| Crystal | Space group | Case | Theory | Ionization potential (IP) [eV] | experiment |
|---|---|---|---|---|---|
| LuCuNI | P3m1 | (11-20) surface, 5.6 Å film | PBEsol | 3.84 | - |
| In₂O₃ | #12 | (100)-oriented surface, film thickness 11.6 Å | PBE | 6.30 | In2O3 (Ia-3): ionisation energy = 8.15 eV |
| TiSnO₄ | #65 | (100)-oriented surface, film thickness 10.0 Å | PBE | 7.48 | - |
| GaS | - | free-standing 2D crystal | HSE06 | 6.72 | - |
| α-Ga₂O₃ | #167 | (0001)-oriented surface, film thickness 13.5 Å | rSCAN | 7.32 | - |
| SnSSe | #10 | free-standing 2D crystal, layer number N = 1 | PBE+D3(BJ) | 6.12 | - |
| YSc₂InN₄ | #139 | (100)-oriented surface, film thickness 9.3 Å | r2SCAN | 3.79 | - |
| half-Heusler TiCoSb | F-43m | (110) surface, 12.5 Å film | r2SCAN | 4.42 | - |
| GeSc₂Te₄ | - | free-standing 2D crystal | PBE | 5.26 | - |
| vacancy-ordered double perovskite Cs₂SnI₆ | - | (111)-oriented surface, film thickness 13.3 Å | r2SCAN | 5.87 | Cs2SnI6 (Fm-3m): ionisation energy = 5.94 eV (powder, 300 K, UPS) |
| MgAs₂O₆ | #136 | (100)-oriented surface, film thickness 8.9 Å | HSE06@PBE | 9.60 | - |
| PbF₂ | #92 | (001)-oriented surface, film thickness 8.0 Å | r2SCAN | 6.77 | - |
| wurtzite AlAs | P63mc | (11-20) surface, 6.0 Å film | PBEsol | 5.47 | AlAs (F-43m): ionisation energy = 6 eV |
| Ga₅AlN₆ | #157 | (10-10)-oriented surface, film thickness 4.8 Å | HSE06@PBE | 6.43 | - |
| CuPt-ordered GaP₀.₅As₀.₅ | #160 | (11-20)-oriented surface, film thickness 11.8 Å | PBEsol | 5.09 | - |
| MgZnHF₃ | #63 | (110)-oriented surface, film thickness 13.5 Å | HSE06@PBE | 9.22 | - |